r2SCAN gives BaAs3 (C2/m) (+1.6% biaxial strain in the (001) plane) a lattice constant a of 10.39 Å, a b lattice parameter of 7.964 Å, a c-axis length of 6.043 Å, a calculated density of 5.258 g/cm^3, an avg. NN distance rNN of 2.671 Å and a shortest Ba–neighbor distance in the first coordination shell of 3.302 Å. In the lab, BaAs3 (C2/m) shows a = 10.162 Å (quoted crystal data, on the paper's own axes).

r2SCAN predicts that InV₂ (I4/mmm) has a lattice constant a of 3.185 Å, a c-axis length of 9.389 Å, a calculated density of 7.558 g/cm^3, an avg. NN distance rNN of 2.626 Å, a shortest In–neighbor distance in the first coordination shell of 2.885 Å and a longest In–X distance (X = first-shell neighbor) of 3.185 Å.

r2SCAN predicts that BiO₂ (C2/c) (-0.8% uniaxial strain parallel to [100]) has a lattice constant a of 12.32 Å, a b lattice parameter of 5.176 Å, a c-axis length of 5.614 Å, a calculated density of 9.373 g/cm^3, an avg. NN distance rNN of 2.106 Å and a shortest Bi–neighbor distance in the first coordination shell of 2.080 Å. Experiment gives BiO2 (C2/c) a = 12.367, b = 5.118, c = 5.567 Å (powder diffraction, on the paper's own axes).

PBEsol predicts that Cd₃SbBr₂Cl (Pm) has a lattice constant a of 7.381 Å, a b lattice parameter of 4.674 Å, a c-axis length of 7.521 Å, a calculated density of 4.196 g/cm^3, an avg. NN distance rNN of 2.624 Å and an angle between the a and c axes of the conventional cell of 93.65 °.